Al3InSbAs3 [P3m1] by r2SCAN+SOC => orientationally averaged effective hole mass (harmonic average) 0.230 m₀
ZrNiCu2O4 [P2/m] by PET-OMat-S (machine-learned potential) => Voigt–Reuss–Hill shear modulus 44.68 GPa, E_Hill 120.1 GPa, Voigt-Reuss-Hill Poisson ratio ν_VRH 0.344, isotropic aggregate V_P 5.818 km/s, transverse wave speed c_T in a polycrystalline solid 2.835 km/s, Debye temperature from elastic constants 406.1 K
Ir2ZnS4 [Fd-3m] by GGA-PBEsol => orientationally averaged effective hole mass (harmonic average) 1.064 m₀, Voigt–Reuss–Hill shear modulus 50.87 GPa, E_Hill 133.8 GPa, C11 184.0 GPa, C12 88.63 GPa
rock-salt ZrN [Fm-3m], +1.2% uniaxial strain along [001] by HSEsol => computed band-gap energy 0.0 eV [measured: unstrained ZrN (Fm-3m): band gap = 0 eV (a metal, no gap)]
SrMn2Cl6 [P-31m] by r²SCAN (remark: doubtful) => maximum site-projected spin moment 4.576 μ_B
GaAlAu4Ba2Ge2 [C222] by HSE12s => V/N 23 Å³/atom
MoVSiGe [Pmm2] by PET-OMAD-S (machine-learned potential) (remark: without LO-TO splitting) => highest optical phonon frequency at Γ 425 cm-1
Mo2VTa [C2/m] by AM05 => V/N 15 Å³/atom
B3N2As [I-4m2], -1.2% uniaxial strain along [001] by TASK => computed lowest direct bandgap 1.731 eV
As2Se3 [Pnma] by HSE => computed band-gap energy 1.3 eV [measured: As2Se3 (amorphous): optical gap = 1.73 eV (300 K, bulk glass)]
In3AlAsSb3 [Amm2] by r2SCAN+SOC => ΔE_f -0.3 eV per atom
MgNa2KH5 [Immm] by r²SCAN => orientationally averaged effective hole mass (harmonic average) 1.064 m₀
AlZn2LiO4 [I-42m] by GGA-PBEsol => orientationally averaged effective hole mass (harmonic average) 0.962 m₀, Voigt–Reuss–Hill shear modulus 46.49 GPa, E_Hill 123.7 GPa, C11 152.0 GPa, C12 98.35 GPa
Zn4Be2S2TeSe3 [C2] by GGA-PBEsol => orientationally averaged effective hole mass (harmonic average) 0.312 m₀, Voigt–Reuss–Hill shear modulus 34.18 GPa, E_Hill 88.24 GPa, highest Gamma-point phonon wavenumber of the calculated cell 512.3 cm-1, energy relative to the composition-weighted average of BeZn2SSe2 and BeZn2STe2 in their Imm2 forms 7.334 meV atom⁻¹, Voigt-Reuss-Hill Poisson ratio ν_VRH 0.291
Ti2MgO4 spinel [Fd-3m], +2% axial strain along [001] at fixed cross-section by HSE => computed band-gap energy 0.0 eV
HfTiSSe3 [P3m1] by HSE12 => computed lowest direct bandgap 1.011 eV
VTaO5 [P-1] by r²SCAN => ΔE_f -2.7 eV per atom
ZnHgCd2Se3S [Pmm2], (001) in-plane biaxial strain of +2.4% by HSE => V/N 27 Å³/atom
AuCuTlRbI4 [C2], uniaxial [100] strain of -0.5% by GGA-PBEsol => E_strain 0.061 meV atom⁻¹, axial stress under uniaxial loading (tensile positive) -0.110 GPa
SnHf3O8 [P-43m] by revTPSS => V/N 11 Å³/atom
AuPtCa2 [P4/mmm] by HSE => V/N 23 Å³/atom
ordered Sn0.125Si0.375Ge0.5 [P3m1] by r²SCAN (remark: metallic, and in good metals electrons carry most of the heat; the lattice part leaves out scattering by electrons, so may be too high) => lowest q = 0 optical phonon frequency ν_opt (minus sign if imaginary) 49.26 cm-1, directionally averaged lattice thermal conductivity κ_L at 300 K 33.11 W m⁻¹ K⁻¹, in-plane (⊥ c) lattice thermal conductivity at 300 K 40.13 W m⁻¹ K⁻¹, lattice contribution to the c-axis thermal conductivity at 300 K 19.07 W m⁻¹ K⁻¹, isotopically pure lattice thermal conductivity κ_pure at 300 K, averaged over x, y and z 37.79 W m⁻¹ K⁻¹
gamma′-gallium selenide by PET-OMat-S (machine-learned potential) (remark: doubtful: it includes the strain energy of another functional's geometry) => ΔE_f -0.6 eV per atom [measured: GaSe (P-6m2): formation enthalpy = -159 kJ/mol, or -0.824 eV/atom (298 K)]
Ga3Sb2 [P-3m1] by r²SCAN => basal-plane resistivity due to electron-phonon scattering at 300 K 32.91 uOhm cm, c-axis ρ_e-ph at 300 K 30.69 uOhm cm, electron-phonon mass enhancement parameter λ 0.711, electron mean free path at 300 K 5.975 nm